First-principles data

## SnGeSi2O8 in Imm2
HSE06@PBE results
calculated smallest valence-to-conduction band gap at the same k-point: 4.641 eV

## CdZnSeTe in R3m
r²SCAN0 results
calculated smallest valence-to-conduction band gap at the same k-point: 2.408 eV

## Zn6GaAl3O12 in Cm, uniaxial [001] strain of +2%
PBE0 results
calculated smallest valence-to-conduction band gap at the same k-point: 3.892 eV

## MoSeS in P-3m1, +0.8% biaxial strain in the (0001) plane
LDA (VWN) results
calculated smallest valence-to-conduction band gap at the same k-point: 0.674 eV

## Ag2PbSnTe4 in I-4, (001)-plane biaxial strain: -0.8%
r²SCAN results
calculated smallest valence-to-conduction band gap at the same k-point: 0.842 eV

## Al3P2As in P3m1, [1-100], [11-20] shear strain component = +2.25%
PBE0 results
calculated smallest valence-to-conduction band gap at the same k-point: 3.983 eV

## HfZr2GeO8 in Amm2
LAK results
calculated smallest valence-to-conduction band gap at the same k-point: 3.438 eV

## LaYNb2O8 in P2, (100)-plane biaxial strain: +0.75%
HSE06@PBE results
calculated smallest valence-to-conduction band gap at the same k-point: 5.675 eV

## SnNBr, 2D sheet
GGA-PBEsol results
calculated smallest valence-to-conduction band gap at the same k-point: 1.398 eV

## MgZnO2 in P3m1, (0001)-plane biaxial strain: +3.6%
GW (G₀W₀@PBE) results
calculated smallest valence-to-conduction band gap at the same k-point: 3.208 eV
experimental value: MgZnO2 (alloy, P63mc): band gap = 4.5 eV (film)

## CaGeBr5Cl, 2D sheet
HSE06@PBE results
calculated smallest valence-to-conduction band gap at the same k-point: 2.947 eV

## BaSrF2Cl2 in R-3m
vdW-DF-C09 results
calculated smallest valence-to-conduction band gap at the same k-point: 3.772 eV

## LaLuAl2O6 in R32, +2% strain along [0001], no Poisson relaxation
HSE06@PBE results
calculated smallest valence-to-conduction band gap at the same k-point: 7.248 eV

## HfZrO4 in P2_1/m, (001)-plane biaxial strain: -2%
GGA-PBE results
calculated smallest valence-to-conduction band gap at the same k-point: 4.155 eV

## MgZnSi2O6 in R3
GGA-PBEsol results
calculated smallest valence-to-conduction band gap at the same k-point: 4.727 eV

## Sr2SnTiO6 in P4/mmm
mBJ results
calculated smallest valence-to-conduction band gap at the same k-point: 3.312 eV

## Zn4S3Te in Cm
HSE06@PBE results
calculated smallest valence-to-conduction band gap at the same k-point: 1.778 eV

## In3GaSe4 in P3m1
HSE06@PBE results
calculated smallest valence-to-conduction band gap at the same k-point: 0.951 eV

## CaSnHf2O6 in P4/mmm
GGA-PBE results
calculated smallest valence-to-conduction band gap at the same k-point: 2.836 eV

## MgZnHf2O6 in R3, under biaxial strain of +1% in the (11-20) plane, other dimensions fixed
GGA-PBEsol results
calculated smallest valence-to-conduction band gap at the same k-point: 4.058 eV

## Sc4InN5 in R-3m, (0001)-plane biaxial strain: -0.8%
r²SCAN results
calculated smallest valence-to-conduction band gap at the same k-point: 1.748 eV

## YGaAl2N4 in P3m1, using the InGaAl2N4 cell parameters
GW (G₀W₀@PBE) results
calculated smallest valence-to-conduction band gap at the same k-point: 3.543 eV

## AlN in P-6m2, at a pressure of 3 GPa
r²SCAN results
calculated smallest valence-to-conduction band gap at the same k-point: 2.353 eV
experimental value: AlN (F-43m): smallest direct gap = 5.93 eV (film, spectroscopic ellipsometry)

## Ga2AlPAs2 in I-4m2
GW (G₀W₀@PBE) results
calculated smallest valence-to-conduction band gap at the same k-point: 1.902 eV